First-principles data

In experiments on Li2AgIn (F-43m), a = 6.572 Å (diffraction). According to PBEsol, Li2AgIn (F-43m) has an a-axis length of 6.480 Å, a crystallographic density D_x of 5.775 g/cm³ and an avg. NN distance r_NN of 2.806 Å.
Experimentally, LiZnN (antifluorite type, F-43m) at ambient pressure has a density of 4.61 g/cm³. Experimentally, LiZnN (C1_b, F-43m) at ambient pressure has a = 4.877 Å (ordered). According to PBEsol, LiZnN (F-43m) (at 15 GPa) has an a-axis length of 4.699 Å, a crystallographic density D_x of 5.528 g/cm³, an avg. NN distance r_NN of 2.035 Å, a shortest center-to-vertex distance in the Li coordination polyhedron of 2.035 Å, a longest Li–neighbour distance in the first coordination sphere of 2.035 Å and a relative change in volume ΔV/V_0 of -8.888 %.
In the lab, MgPdSb (F-43m) shows a = 6.283 Å (filled zincblende type). According to PBEsol, half-Heusler MgPdSb (F-43m) has an a-axis length of 6.266 Å, a crystallographic density D_x of 6.816 g/cm³, an avg. NN distance r_NN of 2.713 Å and an average distance from Pd to its 8 nearest neighbors of 2.713 Å.
As measured, Ti (P63/mmc) at ambient pressure has a = 2.95, c = 4.72 Å and a density of 4540 kg/m³, or 4.54 g/cm³ (at STP). According to PBEsol, alpha-Ti (pressurized to 10 GPa) has an a-axis length of 2.824 Å, a lattice constant c of 4.473 Å, a crystallographic density D_x of 5.147 g/cm³, an avg. NN distance r_NN of 2.768 Å, a shortest center-to-vertex distance in the Ti coordination polyhedron of 2.768 Å and a longest Ti–neighbour distance in the first coordination sphere of 2.824 Å.
In experiments on InTe (Fm-3m), a = 6.177 Å (298 K). In experiments on InTe (tetragonal, I4/mcm), the density is 6.29 g/cm³. According to PBEsol, rock-salt InTe has an a-axis length of 6.160 Å, a crystallographic density D_x of 6.890 g/cm³ and an avg. NN distance r_NN of 3.080 Å.
At the PBEsol level, HfZrC2 (P4/nmm) shows an a-axis length of 3.280 Å, a lattice constant c of 9.275 Å, a crystallographic density D_x of 9.777 g/cm³ and an avg. NN distance r_NN of 2.304 Å.
In experiments on unstrained Sc (hcp, P63/mmc), a = 3.31 Å. In experiments on unstrained Sc (hexagonal, P63/mmc), the density is 2992 kg/m³. At the PBEsol level, hcp Sc (P63/mmc) (-4.5% uniaxial strain along [0001]) shows an a-axis length of 3.308 Å, a lattice constant c of 4.853 Å, a crystallographic density D_x of 3.246 g/cm³, an avg. NN distance r_NN of 3.088 Å, a shortest center-to-vertex distance in the Sc coordination polyhedron of 3.088 Å and a longest Sc–neighbour distance in the first coordination sphere of 3.308 Å.
In experiments on MoP (P-6m2) at ambient pressure, the density is 7.271 g/cm³ (X-ray). In experiments on MoP (WC type, P-6m2) at ambient pressure, a = 3.23, c = 3.2 Å. According to PBEsol, hexagonal MoP (pressurized to 6 GPa) has an a-axis length of 3.177 Å, a lattice constant c of 3.159 Å, a crystallographic density D_x of 7.634 g/cm³, an avg. NN distance r_NN of 2.420 Å, a shortest center-to-vertex distance in the Mo coordination polyhedron of 2.420 Å and a longest Mo–neighbour distance in the first coordination sphere of 2.420 Å.
At the PBEsol level, ScCu2 (I4/mmm) shows an a-axis length of 3.251 Å, a lattice constant c of 8.243 Å, a crystallographic density D_x of 6.560 g/cm³ and an avg. NN distance r_NN of 2.641 Å.
At the r2SCAN level, SiGe (Pmma) shows an a-axis length of 3.922 Å, a unit-cell edge length b of 3.927 Å, a lattice constant c of 5.541 Å, a crystallographic density D_x of 3.920 g/cm³ and an avg. NN distance r_NN of 2.385 Å.
At the PBEsol level, InAlSb2 (P-4m2) (-2.25% biaxial strain in the (001) plane) shows an a-axis length of 4.386 Å, a lattice constant c of 6.473 Å, a crystallographic density D_x of 5.138 g/cm³, an avg. NN distance r_NN of 2.696 Å, a shortest center-to-vertex distance in the In coordination polyhedron of 2.787 Å and a longest In–neighbour distance in the first coordination sphere of 2.787 Å.
When PbO2 (P42/mnm) is measured, a = 4.96, c = 3.39 Å (C4 (rutile) type) and the density is 9.4 g/cm³ (298 K). At the r2SCAN level, rutile PbO2 shows an a-axis length of 4.994 Å, a lattice constant c of 3.412 Å, a crystallographic density D_x of 9.335 g/cm³, an avg. NN distance r_NN of 2.170 Å, a shortest center-to-vertex distance in the Pb coordination polyhedron of 2.170 Å and a longest Pb–neighbour distance in the first coordination sphere of 2.183 Å.